First-principles data

When TiVS₄ (space group P2/m) is calculated with r2SCAN+D3(BJ), the volume is 18.1 Å³ per atom.
When Ba3GeS2O3 (space group R3m) is calculated with WC (remark: doubtful: it includes the strain energy of another functional's geometry), the energy of mixing from Ba3GeO5 and Ba3GeS5 in the P-43m structure is 27.85 meV/atom.
When Ba₅CaGa₂O₂ (space group I4/mmm) is calculated with HSE06, the formation energy is -1.19 eV per atom.
We ran PET-OMat-S (machine-learned potential) on Mo2GaC MAX phase (space group P63/mmc) (+1% uniaxial strain along [1-100]) (remark: without LO-TO splitting) and found that its highest zone-center phonon is 580 cm⁻¹.
When Mn₃Pt (space group R3̄m) is calculated with HISS, the density of states within about 0.4 eV of the Fermi level is 0.308 states/eV per atom, the spin polarisation near the Fermi level is -31.88 % and the largest spin moment on one atom is 3.906 μB. Experiment gives Mn3Pt (Cu3Au type, Pm-3m) an ordered moment of 3 μB (for Mn, 77 K, atomically ordered).
We ran SOGGA11-X on GaAlS₃ (space group Cc) (+1% uniaxial strain along [001]) and found that its computed smallest direct gap is 5.256 eV.
When Sc3Se2S2 (space group C2/m) (+3% biaxial strain in the (001) plane, other dimensions held) is calculated with HISS+SOC, the density of states within about 0.2 eV of the Fermi level is 0.232 states/eV per atom, the energy relative to the unstrained cell is 19.39 meV/atom and the mean in-plane stress, positive in tension is 4.537 GPa.
We ran PBEsol on Au₂AgCuIn₂ (space group P4̄m2) and found that its lowest optical phonon at the zone centre (negative if imaginary) is 52.08 cm⁻¹.
We ran HSE06 on Ba2HfZrO6 (space group Fm-3m) (at 10 GPa) and found that its computed smallest direct gap is 5.045 eV.
We ran r²SCAN on Cd₄Co (space group I4/m) (+2.25% biaxial strain in the (001) plane) (remark: doubtful; without LO-TO splitting) and found that its highest zone-center phonon is 218 cm⁻¹.
When chalcopyrite cadmium tin arsenide (space group I4̄2d) (+3% uniaxial strain along [110], other dimensions held) is calculated with HSE06, the computed smallest direct gap is 0.190 eV, the energy relative to the unstrained cell is 7.204 meV/atom and the uniaxial stress, positive in tension is 2.551 GPa. In the lab, unstrained CdSnAs2 (chalcopyrite, I-42d) shows a band gap of 0.26 eV.
When PtPdAgZn (space group Pmmm) is calculated with HSE06, the density of states within about 0.2 eV of the Fermi level is 0.271 states/eV per atom, the mean Fermi velocity is 8.609 10⁵ m/s, the shear modulus (Hill average) is 38.43 GPa, the Young's modulus (Hill average) is 106.3 GPa, the Poisson's ratio (Hill average) is 0.384 and the longitudinal speed of sound in a polycrystal is 3.980 km/s.
When In₂Al₂NSb₃ (space group Pmm2) is calculated with LDA, the volume is 24.9 Å³ per atom.
We ran r²SCAN on LaSiAl (space group P6₃/mmc) and found that its formation energy is -0.73 eV per atom.
When Ta3Mo2WB6 (space group C2) is calculated with LAK, the density of states within about 0.4 eV of the Fermi level is 0.323 states/eV per atom.
We ran PBEsol on BaCuAlSi₂ (space group I4̄m2) and found that its resistivity from phonons at 300 K (in the basal plane) is 37.21 μΩ cm, its resistivity from phonons at 300 K (along c) is 59.54 μΩ cm, its electron-phonon coupling constant λ is 0.378 and its electrons' mean free path at 300 K is 7.386 nm.
When TiTa₂Al₄ (space group I4/mmm) is calculated with SevenNet-0 (machine-learned potential) (remark: without LO-TO splitting), the highest zone-center phonon is 368 cm⁻¹.
We ran r²SCAN on AcHgO₆I (space group P312) (+3% biaxial strain in the (0001) plane) and found that its volume is 16.1 Å³ per atom.
When BaMg2N2 (space group P-3m1) is calculated with HISS+SOC, the computed band gap is 2.38 eV.
We ran PET-OMat-S (machine-learned potential) on SnGeSi4 (space group Cm) and found that its elastic Debye temperature is 414.6 K.
We ran PBEsol on NaBeP (space group P4/nmm) and found that its volume is 15.5 Å³ per atom.
When Zr₂FeHg (space group P4/mmm) is calculated with PBEsol, the lowest optical phonon at the zone centre (negative if imaginary) is 84.41 cm⁻¹.
We ran MACE-MPA-0+D3(BJ) (machine-learned potential) on chalcopyrite silver aluminium telluride (+1.6% biaxial strain in the (110) plane) and found that its volume is 30.7 Å³ per atom. When unstrained AgAlTe2 (I-42d) is measured, the volume is 29.31 Å³/atom (diffraction).
We ran rMS-RPBEl on LaSc₂Al₃ (space group P4/mmm) and found that its volume is 22.1 Å³ per atom.
We ran LDA on BaPb₂MgO (space group P4/mmm) and found that its formation energy is -0.84 eV per atom.
When CoTe2 (space group Pnnm) is calculated with PBEsol, the bulk modulus is 102 GPa.
We ran PBEsol on CsSbCl₆ (cesium hexachloroantimonate(V)) (space group R3̄) (-1.2% biaxial strain in the (0001) plane) and found that its energy relative to the unstrained cell is 0.431 meV/atom and its mean in-plane stress, positive in tension is -0.200 GPa.
We ran MN12-SX on GaAl₃SeTe₅ (space group Pm) and found that its computed band gap is 0.63 eV.
When Al4P3As (space group Amm2) (-4.5% biaxial strain in the (010) plane) is calculated with PBEsol (remark: without LO-TO splitting), the highest zone-center phonon is 460 cm⁻¹.
We ran MACE-MPA-0 (machine-learned potential) on CrGe (space group P213) (+1% biaxial strain in the (001) plane) and found that its energy relative to the unstrained cell is 2.315 meV/atom and its mean in-plane stress, positive in tension is 2.669 GPa.
When CrIr₅ (space group P6̄2m) is calculated with HSE06, the lowest optical phonon at the zone centre (negative if imaginary) is 112.2 cm⁻¹.
We ran r²SCAN on K2MgZn2Se4 (space group C2/m) and found that its electron effective mass is 0.23 electron masses.